SrCaEr6Ir14Si14 in Pmm2
functional: r²SCAN
modulus of rigidity: 94 GPa
modulus of elasticity: 239 GPa

InZn2PN4 in Pmn21, #31
functional: HSE
calculated min. direct gap: 2.85 eV
density: 6.00 g cm⁻³
energy relative to competing phases: -4 meV/atom

Ni9Cu3Ge4Si2 in P-62m, interstitial H
functional: r²SCAN
H binding energy (one added atom): -0.86 eV
ΔV on adding one H atom: 3.4 Å^3
net cell magnetic moment change ΔM for one added H atom: 0.00 Bohr magnetons

MgCuNaTe2 in P3m1, #156, point defect H_i
functional: r2SCAN, against HSE06's band edges
depth of the donor charge transition level from the CBM: 1.58 eV
acceptor level position above E_v: 0.32 eV
deepest defect energy level (above the VBM or below the CBM, whichever is closer): 0.32 eV
formation energy of H_i⁺ at the VBM: 1.42 eV

TbCuSi in P63/mmc
functional: r²SCAN
formation energy from the elements: -0.7 eV per atom

Mg34LaB70 in P6/m, #175
functional: r²SCAN
formation energy from the elements: -0.2 eV per atom

Re2W3Ta2Sc2 in P-3m1, #164
functional: r2SCAN+rVV10
modulus of rigidity: 84 GPa
modulus of elasticity: 221 GPa

Sn3Pt4Sb in P63/mmc, #194
functional: r²SCAN
volume per atom: 20 Å^3/atom

Be4Te3Se in I-42m
functional: r²SCAN
volume per atom: 21 Å^3/atom

Ga7Hg16Ag8GdS32 in P-42m, #111
functional: HSEsol
remark: the magnetic order is undecided
magnetic moment per atom: 0.1 Bohr magnetons per atom

calcite-type scandium borate (10-14) surface in R-3c, #167
functional: GGA-PBEsol
E_surf: 0.8 J/m²

FeGa7BAs9O36 in C2, #5
functional: r2SCAN+U
volume per atom: 13 Å^3/atom

GaSbTe in Pnma, #62
functional: r²SCAN
modulus of rigidity: 13 GPa
modulus of elasticity: 33 GPa

MoBi2O5Cl2 in C2/m, #12
functional: r2SCAN+D4
formation energy from the elements: -1.7 eV per atom

Mg2As2O7 (magnesium pyroarsenate) in P21/c, #14
functional: r²SCAN
modulus of rigidity: 57 GPa
modulus of elasticity: 145 GPa

Pt2B in Pnnm, #58
functional: r²SCAN
density: 16.95 g cm⁻³
E_coh per atom: 6.10 eV per atom
DOS at E_F: 0.279 per eV per atom

Rh5Ge3 (0001) surface in P63/mcm, #193
functional: r²SCAN
r²SCAN adsorption energy E_ads of molecularly adsorbed CH4: -0.41 eV

Na5Nd4CuB6O18 in Cm, #8
functional: r²SCAN
density: 4.50 g cm⁻³
energy relative to competing phases: 17 meV/atom

In2BaO4 (11-1) surface in P21/c, #14
functional: r²SCAN
E_surf: 1.1 J/m²

WFeN2 (10-14) surface in P63/mmc, #194, slab: large
functional: r²SCAN
r2SCAN-calculated hydrogen adsorption energy ΔE_H: -1.07 eV
r2SCAN-calculated sulfur adsorption energy ΔE_S: -2.50 eV
r2SCAN adsorption energy of H relative to that of S: 1.43 eV

V4Mg2B9 in P-3m1, #164
functional: r²SCAN
elongation of the Wulff shape: 1
flatness of the equilibrium crystal shape: 4.13
fraction of the Wulff shape covered by the predominant {hkl} family: 64 %
average surface energy γ_avg of the Wulff particle: 1.23 J/m²
formation energy at a particle size of 5 nm: -0.494 eV per atom
Wulff crystal sphericity: 0.68

Pb3SiO5 in P21, #4
functional: r²SCAN
bulk elastic modulus: 34 GPa

Mo16NiMg7O32 in Cmm2, #35
functional: r2SCAN+U
formation energy from the elements: -2.2 eV per atom

petedunnite (ZnCaSi2O6) in C2/c, #15
functional: r²SCAN
bulk elastic modulus: 118 GPa
experimental value: bulk modulus 109.6 GPa (single crystal, high-pressure single-crystal X-ray diffraction)